[LC-ωPBE] Ra3Sr3Se2O4 in P-1, on the lattice of Ra3Sr3S2O4: calculated bandgap energy = 7.73 eV
[revTPSS] NZn2 in Pnnm, #58 (remark: doubtful: it includes the strain energy of another functional's geometry): E_f = 0.36 eV/atom
[DFT-HSE06] Hg2PbSeTe3Zn in Pmm2, #25: cell volume per atom = 34.5 Å³/atom
[SevenNet-0 (machine-learned potential)] Ag3Ge2LiO6 in P2_1, #4: E_f = -1.14 eV/atom
[DFT-PBEsol] Ga2SnS in I-42d: VRH shear modulus G = 25.44 GPa, polycrystalline Young's modulus (Hill) = 65.47 GPa, second-order elastic constant C11 = 71.63 GPa, second-order elastic constant C12 = 43.79 GPa, second-order elastic constant C13 = 38.89 GPa, second-order elastic constant C33 = 74.19 GPa
[DFT-r2SCAN] GaInO4Zn in R3m, #160: lattice constant a = 3.311 Å, unit-cell parameter c = 25.76 Å, mass per unit volume = 6.395 g/cm3, average nearest-neighbor distance = 1.981 Å; vs observed: GaInO4Zn (R-3m): density = 6.1 g/cm³ (single crystal, epitaxial film, X-ray reflectivity)
[PBEsol+DMFT] FeGa5Hf in P4/mmm, #123: largest long-lived d-shell local moment in the paramagnetic state = 0.255 μ_B, largest unscreened (instantaneous) d-shell local moment = 1.700 μ_B, mass enhancement m*/m = 1.223
[r2SCAN+SOC] B2LaRu3 in P6/mmm, #191: calculated bandgap energy = 0.00 eV
[DFT-HSE06] Ag3BMg in P6_3/mmc, #194, same cell size and shape as MgRh3B: average DOS within approximately ±0.2 eV of the Fermi level = 0.155 states/eV per atom
[DFT-PBEsol] CaS2Sn in P2_1/m, #11, same cell size and shape as SrSnS2: average nearest-neighbor distance = 2.766 Å, average Ca-site bond length (6 nearest neighbors) = 2.911 Å
[r2SCAN+rVV10] antiperovskite Mn3AgN in Pm-3m (remark: not the ground state): average DOS within approximately ±0.2 eV of the Fermi level = 0.254 states/eV per atom, spin polarisation of the electronic states near the Fermi level = -17.24 %, largest single-site spin moment (m_max) = 3.447 μ_B; vs observed: ordered moment = 3.1 μB (powder, for Mn, 4.2 K, neutron diffraction)
[DFT-r2SCAN] N3NbTiZr in P3m1, #156: cell volume per atom = 10.8 Å³/atom